Computed values

SnGe4Si (P3m1) | GFN1-xTB (tight binding) | compression modulus: 67 GPa
HfTe2 (Pa-3) | r2SCAN+rVV10 | V/N: 29.5 Å³/atom
ordered Ge0.5625Si0.4375 (Pm), biaxially strained by +2.4% in the (100) plane, cell otherwise fixed | GFN1-xTB (tight binding) | calculated smallest direct gap: 0.151 eV
ordered Sn0.25Si0.75O2 (Imm2) | SevenNet-0 (machine-learned potential) | V/N: 9.1 Å³/atom
ordered SnS0.25Te1.75 (P3m1) | LDA (remark: doubtful: it includes the strain energy of another functional's geometry) | enthalpy of formation: -0.08 eV/atom
BaCr2Zn9 (P6/mmm) | PBE | enthalpy of formation: 0.16 eV/atom
HfSn2GeO8 (Pmmm), under biaxial strain of -0.8% in the (100) plane | r2SCAN | elastic strain energy: 1.887 meV/atom | mean in-plane stress σ∥ (positive = tensile): -3.023 GPa
TaC (P63/mmc) | PET-MAD-S 1.6 (machine-learned potential) | enthalpy of formation: -0.62 eV/atom; vs experiment: TaC (Fm-3m): formation enthalpy -144.1 kJ/mol (298 K)
Os (P63/mmc), +2% axial strain in the [11-20] direction | r2SCAN | V/N: 14.2 Å³/atom; vs experiment: unstrained Os (P63/mmc): volume 13.99 Å³/atom (diffraction)
ZrOS (P213), under biaxial strain of +0.75% in the (001) plane | HSE06@PBE | calculated smallest direct gap: 4.483 eV
AgAl (P4/mmm) | PET-MAD-S 1.6 (machine-learned potential) | V/N: 16.4 Å³/atom; vs experiment: AgAl (R-3m): volume 17.18 Å³/atom (diffraction)
SrZn2Sb2 (P-3m1), at p = 2 GPa | PBEsol | cell length a: 4.421 Å | lattice constant c: 7.486 Å | density: 6.054 g cm⁻³ | mean NN distance: 2.773 Å | minimum first-shell coordination distance d_min of Zn: 2.654 Å | longest center-to-vertex distance in the Zn coordination polyhedron: 2.738 Å; vs experiment: SrZn2Sb2 (P-3m1) at ambient pressure: a = 4.503, c = 7.721 Å (polycrystal)